DFT results

orthorhombic Hf3SiO in No. 63
functional: r2SCAN
density: 12.18 g/cm^3
average distance from each atom to its closest neighbor: 2.351 angstrom
unit cell dimension a: 3.434 angstrom
unit cell dimension b: 11.00 angstrom
unit cell dimension c: 8.369 angstrom
mean distance between the hafnium site and the 2 closest atoms: 2.304 angstrom

orthorhombic cadmium manganese oxide (CdMn2O4) in No. 74
functional: HSE06
density: 5.721 g/cm^3
average distance from each atom to its closest neighbor: 1.962 angstrom
unit cell dimension a: 5.943 angstrom
unit cell dimension b: 6.133 angstrom
unit cell dimension c: 9.120 angstrom
first-shell ⟨d⟩ at the Mn site: 1.997 angstrom
experimental value: CdMn2O4 (I41/amd): density = 5520 kg/m³

trigonal titanium tin tantalum telluride (TiSnTaTe6) in No. 156
functional: r²SCAN+D3(BJ)
density: 7.063 g/cm^3
average distance from each atom to its closest neighbor: 2.831 angstrom
unit cell dimension a: 3.869 angstrom
unit cell dimension c: 20.19 angstrom
mean distance between the tellurium site and the 3 closest atoms: 2.832 angstrom

rhombohedral Sc3Fe2Mn6Ni intermetallic in No. 166
functional: PBEsol
density: 6.829 g/cm^3
average distance from each atom to its closest neighbor: 2.448 angstrom
unit cell dimension a: 4.673 angstrom
unit cell dimension c: 24.49 angstrom
mean distance between the manganese site and the 7 closest atoms: 2.380 angstrom

W2CrRuN4 in P3m1
functional: r2SCAN
density: 12.41 g/cm^3
average distance from each atom to its closest neighbor: 2.092 angstrom
unit cell dimension a: 2.815 angstrom
unit cell dimension c: 11.24 angstrom
mean distance between the tungsten site and the 6 closest atoms: 2.159 angstrom

monoclinic SiS in No. 12
functional: rVV10
density: 2.101 g/cm^3
average distance from each atom to its closest neighbor: 2.185 angstrom
unit cell dimension a: 4.677 angstrom
unit cell dimension b: 11.44 angstrom
unit cell dimension c: 3.980 angstrom
conventional unit-cell parameter β: 116.7 degrees
experimental value: SiS (phase not stated): density = 1.853 g/cm³ (288 K)

HfTiTe4 in P2/m
functional: r²SCAN+D3(BJ)
density: 7.077 g/cm^3
average distance from each atom to its closest neighbor: 2.800 angstrom
unit cell dimension a: 6.628 angstrom
unit cell dimension b: 3.881 angstrom
unit cell dimension c: 6.720 angstrom
conventional unit-cell parameter β: 90.03 degrees
experimental value: c = 6.578 Å (X-ray diffraction, on the paper's own axes)

tetragonal PtCo2GeSi2 in No. 123
functional: PBEsol
density: 9.958 g/cm^3
average distance from each atom to its closest neighbor: 2.426 angstrom
unit cell dimension a: 2.903 angstrom
unit cell dimension c: 8.743 angstrom
mean distance between the platinum site and the 8 closest atoms: 2.633 angstrom

monoclinic Cu2GeS3 in No. 8, Cm order
functional: r2SCAN
density: 4.428 g/cm^3
average distance from each atom to its closest neighbor: 2.239 angstrom
unit cell dimension a: 6.533 angstrom
unit cell dimension b: 11.23 angstrom
unit cell dimension c: 6.432 angstrom
conventional unit-cell parameter β: 109.8 degrees
experimental value: Cu2GeS3 (diamond type): density = 4.36 g/cm³

orthorhombic rubidium bismuth hydride (RbBiH6) in No. 47, at 2.5 GPa
functional: r²SCAN+D3(BJ)
density: 4.357 g/cm^3
average distance from each atom to its closest neighbor: 1.331 angstrom
mean distance between the bismuth site and the 8 closest atoms: 2.951 angstrom

ZnPb4S4Se in R3m
functional: HSE06
density: 7.223 g/cm^3
average distance from each atom to its closest neighbor: 2.788 angstrom
unit cell dimension a: 4.111 angstrom
unit cell dimension c: 51.90 angstrom
mean distance between the zinc site and the 6 closest atoms: 2.756 angstrom

monoclinic ordered Na0.5Li0.5RuSe3 in No. 5
functional: r2SCAN
density: 5.501 g/cm^3
average distance from each atom to its closest neighbor: 2.507 angstrom
unit cell dimension a: 6.189 angstrom
unit cell dimension b: 10.63 angstrom
unit cell dimension c: 6.553 angstrom
conventional unit-cell parameter β: 98.84 degrees

tetragonal Ti2FePd9 intermetallic in No. 123
functional: PBEsol
density: 10.71 g/cm^3
average distance from each atom to its closest neighbor: 2.709 angstrom
unit cell dimension a: 3.857 angstrom
unit cell dimension c: 11.56 angstrom
mean distance between the palladium site and the 12 closest atoms: 2.727 angstrom

hexagonal europium gallium silicide (EuGaSi) in No. 194
functional: PBEsol
density: 6.629 g/cm^3
average distance from each atom to its closest neighbor: 2.631 angstrom
unit cell dimension a: 4.123 angstrom
unit cell dimension c: 17.00 angstrom
mean distance between the silicon site and the 3 closest atoms: 2.398 angstrom

hexagonal strontium aluminum phosphide (SrAl2P2) in No. 194
functional: r2SCAN
density: 2.969 g/cm^3
average distance from each atom to its closest neighbor: 2.570 angstrom
unit cell dimension a: 3.900 angstrom
unit cell dimension c: 17.29 angstrom
mean distance between the strontium site and the 6 closest atoms: 3.057 angstrom

cubic rhenium cobalt germanide (ReCo2Ge) in No. 225
functional: r2SCAN
density: 12.35 g/cm^3
average distance from each atom to its closest neighbor: 2.543 angstrom
unit cell dimension a: 5.874 angstrom
mean distance between the rhenium site and the 8 closest atoms: 2.543 angstrom

tetragonal ordered Ba0.25Sr0.5Ca0.25MgCoSn2 in No. 139
functional: r2SCAN
density: 5.649 g/cm^3
average distance from each atom to its closest neighbor: 2.661 angstrom
unit cell dimension a: 7.006 angstrom
unit cell dimension c: 19.59 angstrom
mean distance between the tin site and the 2 closest atoms: 2.482 angstrom

tetragonal niobium titanium oxide (NbTi2O6) in No. 136
functional: r2SCAN
density: 4.802 g/cm^3
average distance from each atom to its closest neighbor: 1.981 angstrom
unit cell dimension a: 4.682 angstrom
unit cell dimension c: 8.981 angstrom
mean distance between the titanium site and the 6 closest atoms: 1.986 angstrom

trigonal Co7CuNi2 intermetallic in No. 156
functional: r2SCAN
density: 9.171 g/cm^3
average distance from each atom to its closest neighbor: 2.442 angstrom
unit cell dimension a: 2.472 angstrom
unit cell dimension c: 20.30 angstrom
mean distance between the copper site and the 12 closest atoms: 2.515 angstrom

cubic PuCo2 intermetallic in No. 227
functional: PBEsol
remark: doubtful
density: 14.51 g/cm^3
average distance from each atom to its closest neighbor: 2.587 angstrom
unit cell dimension a: 6.920 angstrom
mean distance between the cobalt site and the 6 closest atoms: 2.446 angstrom
experimental value: density = 13.35 g/cm³ (Cu2Mg type, X-ray), a = 7.075 Å (Cu2Mg type, X-ray diffraction)

trigonal AgAu2CoIn2 intermetallic in No. 156
functional: r2SCAN
density: 12.60 g/cm^3
average distance from each atom to its closest neighbor: 2.782 angstrom
unit cell dimension a: 4.559 angstrom
unit cell dimension c: 5.789 angstrom
mean distance between the cobalt site and the 14 closest atoms: 2.992 angstrom

rhombohedral Ta7Cr intermetallic in No. 166
functional: r2SCAN
density: 15.85 g/cm^3
average distance from each atom to its closest neighbor: 2.769 angstrom
unit cell dimension a: 4.598 angstrom
unit cell dimension c: 22.64 angstrom
mean distance between the chromium site and the 8 closest atoms: 2.773 angstrom

orthorhombic IrCuAl intermetallic in No. 74
functional: r2SCAN
density: 12.14 g/cm^3
average distance from each atom to its closest neighbor: 2.462 angstrom
unit cell dimension a: 4.612 angstrom
unit cell dimension b: 5.075 angstrom
unit cell dimension c: 6.609 angstrom
mean distance between the iridium site and the 16 closest atoms: 2.840 angstrom

orthorhombic MgHfPt4Ga2 intermetallic in No. 38
functional: r2SCAN
density: 14.29 g/cm^3
average distance from each atom to its closest neighbor: 2.602 angstrom
unit cell dimension a: 7.193 angstrom
unit cell dimension b: 3.339 angstrom
unit cell dimension c: 10.87 angstrom
mean distance between the hafnium site and the 13 closest atoms: 2.943 angstrom